DFT results

formula; symmetry; case; functional; remark; result; experimental value
Ag3Au5; I4/mmm, #139; (110) in-plane biaxial strain of -1%; PBEsol; -; calculated band gap 0.00 eV; -
Li2TaNbO6; R-3; -; PBE; without LO-TO splitting; highest zone-center phonon frequency 868 cm⁻¹; -
ordered In0.8Al0.2P; Cm, #8; uniaxial strain ε = -1.5% along [010]; PBEsol; -; "hole mass (harmonic mean over directions) 0.178 m_e; energy relative to the unstrained cell 1.653 meV/atom; uniaxial stress, positive in tension -1.441 GPa"; -
Pb3Zr2SnO9; Pm; -; PBEsol; -; mean electron effective mass 0.47 electron masses; -
hexagonal GdCu5; -; +2% biaxial strain parallel to (0001), zero out-of-plane strain; LDA+U; -; "density of states at the Fermi level 0.622 states/eV per atom; spin polarisation near the Fermi level 14.51 %"; -
MoRu; P-6m2; -3.6% biaxial strain in the (0001) plane; r2SCAN; -; lowest optical phonon at the zone centre (negative if imaginary) 140.8 cm⁻¹; -
WTeMo2O12; I4mm, #107; (001) in-plane biaxial strain of +1%; PBE; doubtful; hole mass (harmonic mean over directions) 1.627 m_e; -
Sc2GeSiO7; Cm, #8; -; r2SCAN; -; volume 12.0 Å³ per atom; -
Sc2InGaSe6; P-3m1; -; MACE-MPA-0+D3(BJ) (machine-learned potential); -; volume 25.6 Å³ per atom; -
ordered Zr0.5Ti0.5O2; P-4m2, #115; -; rigid-ion Morse (force field); without LO-TO splitting; highest zone-center phonon frequency 940 cm⁻¹; Zr0.5Ti0.5O2 (alloy, Pbcn): highest zone-centre phonon = 799 cm⁻¹ (Raman spectroscopy)
pyrochlore cadmium pyrotantalate; -; -; HSE06@PBE; -; calculated band gap 3.64 eV; band gap = 3.35 eV
ordered Mg0.5Cd0.5S; P3m1, #156; uniaxial strain ε = +3% along [11-20]; PBE+D4; -; volume 23.9 Å³ per atom; -
GeWO5; Pm, #6; at the lattice parameters of SnWO5; r2SCAN; -; calculated band gap 0.40 eV; -
Al3P2Sb; Imm2, #44; at the lattice parameters of Ga3P2Sb; MACE-MPA-0 (machine-learned potential); -; "shear modulus (Hill average) 37.53 GPa; Young's modulus (Hill average) 96.85 GPa; Poisson's ratio (Hill average) 0.290; longitudinal speed of sound in a polycrystal 6.381 km/s; transverse speed of sound in a polycrystal 3.468 km/s; elastic Debye temperature 402.3 K"; -
LuTaPtZn; P4mm, #99; -; PBEsol; -; formation energy -0.40 eV per atom; -
silicon carbide; P63/mmc, #194; at the lattice parameters of GeC; rev-vdW-DF2; -; "mean distance to the nearest neighbour 1.867 Å; mean distance from the Si site to its 3 nearest neighbours 1.867 Å"; -
alpha-tin; -; -; r2SCAN; -; volume 35.4 Å³ per atom; volume = 34.19 Å³/atom (diffraction)
LaIr3Ge2; P6/mmm, #191; -; optB88-vdW; -; calculated band gap 0.00 eV; -
LiRh; P-6m2, #187; (0001) in-plane biaxial strain of -3%; PBEsol; -; calculated band gap 0.00 eV; unstrained LiRh (P-6m2): band gap = 0 eV (a metal, no gap)
Sn3Si5; Cmm2; -1% uniaxial strain along [100]; GFN1-xTB (tight binding); -; volume 24.5 Å³ per atom; -
BST50; Pm, #6; uniaxial strain ε = -3% along [100]; PET-OMAD-S (machine-learned potential); -; "energy relative to the unstrained cell 4.619 meV/atom; uniaxial stress, positive in tension -5.098 GPa"; -
alpha-lead fluoride; Pnma, #62; -; PBEsol; -; hole mass (harmonic mean over directions) 1.629 m_e; -
MgSnS2; -; isolated sheet; LDA; -; mean electron effective mass 0.27 electron masses; -
SrAl2B2Se7; R32, #155; -; PBE+D3(BJ); -; calculated band gap 1.84 eV; -